{"compound": "Co11 Mo2 Ni1 Ta2", "space_group": "Amm2, #38", "method": "PBE", "density of states within about 0.4 eV of the Fermi level [states/eV per atom]": 0.900, "spin polarisation near the Fermi level [%]": -6.39, "largest spin moment on one atom [μB]": 0.317}
{"compound": "Gd1 La1 Pd4", "space_group": "F-43m, #216", "system": "-1% biaxial strain in the (001) plane", "method": "PBEsol", "density [g/cm³]": 10.68, "mean distance to the nearest neighbour [Å]": 2.836, "shortest distance from La to its first shell of neighbours [Å]": 3.158, "longest distance from La to its first shell of neighbours [Å]": 3.316, "strain normal to the (001) plane [%]": 1.314}
{"compound": "C", "system": "2D form, -1% biaxial strain in its plane", "method": "LDA", "work function [eV]": 4.40}
{"compound": "O6 Pb1 Sr1 Ti2", "space_group": "Fm-3m, #225", "system": "+1.5% uniaxial strain along [111]", "method": "PET-OMAD-S (machine-learned potential)", "energy relative to the unstrained cell [meV/atom]": 2.152, "uniaxial stress, positive in tension [GPa]": 3.800}
{"compound": "PtFe", "space_group": "P4/mmm", "system": "on the lattice of NiFe", "method": "PBEsol", "remark": "without LO-TO splitting", "highest zone-center phonon frequency [cm⁻¹]": 355}
{"compound": "anatase (TiO2)", "method": "LDA", "lowest optical phonon at the zone centre (negative if imaginary) [cm⁻¹]": 158.4}
{"compound": "B2 CoFe", "space_group": "Pm-3m, #221", "system": "-1% biaxial strain in the (001) plane", "method": "MEAM (force field)", "volume [Å³ per atom]": 11.6, "expt.": "unstrained CoFe (Pm-3m): volume = 11.66 Å³/atom (diffraction)"}
{"compound": "Ru3Co", "space_group": "Pmm2", "system": "on the lattice of Ru3Ir", "method": "PBEsol", "mean distance to the nearest neighbour [Å]": 2.632, "mean distance from the Co site to its 12 nearest neighbours [Å]": 2.664}